{"formula": "tetragonal Al3NiPt2", "sg": "P-4m2", "case": "at 4 GPa", "xc": "WC", "average DOS within approximately ±0.2 eV of the Fermi level [states/eV per atom]": 0.496}
{"formula": "Ag3Ga2InSeS5", "sg": "P1", "xc": "PET-OMat-S (machine-learned potential)", "Hill shear modulus [GPa]": 18.33, "aggregate Young's modulus Y (VRH) [GPa]": 49.50, "Voigt-Reuss-Hill Poisson ratio ν_VRH": 0.350, "longitudinal wave velocity of the polycrystalline aggregate [km s⁻¹]": 4.083, "transverse sound velocity vt of the polycrystalline aggregate [km s⁻¹]": 1.960, "θD from elastic constants [K]": 228.4}
{"formula": "CN2OSe2", "sg": "P212121", "xc": "sX-LDA", "calculated energy band gap [eV]": 1.52}
{"formula": "rhombohedral Sb2Te3", "sg": "R-3m", "case": "under biaxial strain of -0.75% in the (10-10) plane", "xc": "rev-vdW-DF2", "average volume per atom [Å³/atom]": 31.8}
{"formula": "monoclinic ZnInLaTeSe2", "sg": "Pm", "xc": "DD-r2SCANH", "calculated minimum direct band gap [eV]": 1.848}
{"formula": "rhombohedral AuNi2Fe", "sg": "R-3m", "case": "under biaxial strain of -0.75% in the (0001) plane", "xc": "r²SCAN", "length of lattice vector a [Å]": 2.691, "c-axis length [Å]": 24.77, "crystal density [g cm⁻³]": 11.87, "mean nearest-neighbour distance [Å]": 2.495, "shortest center-to-vertex distance in the Au coordination polyhedron [Å]": 2.691, "longest Au–X distance (X = first-shell neighbor) [Å]": 2.743}
{"formula": "Ti2ZrSe2Te4", "sg": "P3m1", "case": "+1.6% biaxial strain in the (0001) plane, other dimensions held", "xc": "PBEsol", "average DOS within approximately ±0.2 eV of the Fermi level [states/eV per atom]": 0.717}
{"formula": "tetragonal RhTi", "case": "under biaxial strain of +2% in the (001) plane", "experiment": "unstrained RhTi (P4/mmm): volume = 14.95 Å³/atom (diffraction)", "xc": "PBEsol", "average volume per atom [Å³/atom]": 14.5}